First-principles data

## tetragonal Cu4MnSe4 (#121), at 4 GPa
r2SCAN meta-GGA results
remark: without LO-TO splitting
highest Γ-point phonon frequency: 268 cm⁻¹

## zincblende CdS (#216), under +3% shear between [110] and [001]
DFT (PBEsol) results
remark: without LO-TO splitting
highest Γ-point phonon frequency: 233 cm⁻¹
experimental value: CdS (F-43m): highest zone-centre phonon = 246 cm⁻¹ (film, 4.1 nm, 100 K, in situ resonant Raman)

## rhombohedral Ba4As2HBr (#166)
PET-OMAD-S (machine-learned potential) results
remark: without LO-TO splitting
highest Γ-point phonon frequency: 541 cm⁻¹

## rhombohedral Sc2InSb (#166)
MACE-MPA-0 (machine-learned potential) results
remark: without LO-TO splitting
highest Γ-point phonon frequency: 209 cm⁻¹

## rhombohedral Ge3Si11 (#160)
HSE06 hybrid DFT results
remark: without LO-TO splitting
highest Γ-point phonon frequency: 512 cm⁻¹

## monoclinic Y3H3I2ClBr3 (#8)
rVV10 results
remark: without LO-TO splitting
highest Γ-point phonon frequency: 1107 cm⁻¹

## BaCu2Te2 (P-3m1)
r2SCAN meta-GGA results
remark: without LO-TO splitting
highest Γ-point phonon frequency: 147 cm⁻¹

## trigonal Zr4TiVN6 (#156)
DFT (PBEsol) results
remark: without LO-TO splitting
highest Γ-point phonon frequency: 567 cm⁻¹

## tetragonal HfAlSe (#129)
HISS results
remark: without LO-TO splitting
highest Γ-point phonon frequency: 402 cm⁻¹

## orthorhombic Li2Mg (#63)
r2SCAN meta-GGA results
remark: without LO-TO splitting
highest Γ-point phonon frequency: 329 cm⁻¹

## trigonal TiSnTe4 (#156)
rVV10 results
remark: without LO-TO splitting
highest Γ-point phonon frequency: 217 cm⁻¹

## rhombohedral MgCdZn3S5 (#160), -2% (0001) biaxial strain
r2SCAN meta-GGA results
remark: without LO-TO splitting
highest Γ-point phonon frequency: 411 cm⁻¹